Calculated properties

| Compound | Symmetry | Case | Functional | Remark | Volume [Å³ per atom] | expt. |
|---|---|---|---|---|---|---|
| Co8 Ru1 | I4/mmm | - | DFT (PBEsol) | - | 10.8 | - |
| Ag4 Mo1 Te4 | I-42m | - | r2SCAN meta-GGA | - | 29.8 | - |
| C₂H₆ISb | Pbca | - | HSE06+D3 | - | 15.3 | - |
| Al3 Ru1 | P6₃/mmc | - | r2SCAN meta-GGA | - | 15.2 | - |
| Ni7 Pt1 | P-6m2 | biaxial ε_∥ = +2.4%, (0001) plane | MEAM (force field) | - | 11.9 | - |
| Cd1 F6 Mo1 | R-3 | biaxial ε_∥ = +1.6%, (0001) plane | r2SCAN+rVV10 | - | 14.2 | - |
| Ta3Ru3Cu4 | P3m1 | - | r2SCAN meta-GGA | - | 14.4 | - |
| HfZrGa2 | C2 | -3% biaxial strain in the (100) plane | r2SCAN meta-GGA | - | 18.0 | - |
| Al5 Pt1 Ti4 | P4/m | +2.4% uniaxial deformation along [001] | DFT (PBEsol) | - | 15.6 | - |
| Al3Ni4 | I4/mmm | - | r2SCAN meta-GGA | - | 11.9 | - |
| LuClAt2 | R3m | - | PET-MAD-S 1.6+D3(BJ) (machine-learned potential) | - | 35.1 | - |
| In1 Na4 Sc1 Te8 Y2 | C2/m | - | DFT (PBEsol) | - | 29.8 | - |
| Hf2 Ir1 Mn3 | R-3m | parallel spins | DFT-LDA | doubtful | 13.8 | - |
| beta-AgAlO₂ | - | - | PET-MAD-S 1.6+D3(BJ) (machine-learned potential) | - | 12.6 | volume = 12.73 Å³/atom (diffraction) |
| PbCd2ZnSe4 | Pm | - | optB88-vdW | - | 30.4 | - |
| Hg2 S2 Te3 Zn3 | R3m | -3% uniaxial deformation along [1-100] | r2SCAN meta-GGA | - | 27.2 | - |